Simulation summary

According to r²SCAN, Ta4Si [Fmmm] has a density ρ of 14.62 g/cm3, a decomposition energy ΔE$_d$ (compound minus competing phases) of 129 meV atom⁻¹, an E$_{coh}$ of 7.56 eV per atom and a DOS at the Fermi level of 0.77 per eV per atom.
According to r²SCAN, IrAsS3 [Pnma] has a density ρ of 5.38 g/cm3, a decomposition energy ΔE$_d$ (compound minus competing phases) of 5 meV atom⁻¹ and an E$_{coh}$ of 4.19 eV per atom.
At the r²SCAN level, ScRuAs [P-62m] shows a shear modulus G of 89 GPa and an elastic modulus of 228 GPa.
According to HSE06, FeInO3 [R3m] has a calculated direct gap E$_g$^dir of 3.05 eV.
According to HSE06, NaO$_3$Os [R$\bar{3}$, rhombohedral] has a largest site-resolved magnetic moment of 1.34 Bohr magnetons, a μ_0M_s of 0.00 T and a FM stabilisation energy against the most favourable competing order of -166.5 meV per magnetic atom. Experiment gives NaO3Os (Pnma) an ordered moment of 1 μB (for Os, by neutrons and x-rays).
According to r²SCAN+U fit to orders, Monte Carlo, O$_6$RuTi$_2$ [P2$_1$/c, monoclinic] (transition: Néel) has a Néel temperature from energy mapping of 203 K.
According to r²SCAN+rVV10, GaOPZn [P2$_1$, monoclinic] (treated as non-magnetic) has an atomic volume of 15.9 Å3/atom.
According to r²SCAN+rVV10, AgAs$_2$Mn$_5$ [Amm2, orthorhombic] has an atomic volume of 16.3 Å3/atom.
According to r²SCAN+U, BCrMo$_2$O$_6$ [Pnma, orthorhombic] has a density ρ of 5.62 g/cm3 and a decomposition energy ΔE$_d$ (compound minus competing phases) of 83 meV atom⁻¹.
According to r²SCAN, the (0001) surface of InCrO3 [R3c] (remark: may be polar) has a surface energy of 1.69 J/m^2.
According to r²SCAN, Cr$_2$InNb$_3$ [P4$_2$/mmc, tetragonal] (treated as non-magnetic) has an atomic volume of 16.4 Å3/atom.
According to r²SCAN, AgCaCl$_4$Cu [P4/mmm, tetragonal] has an E$_{form}$ of -1.35 eV per atom.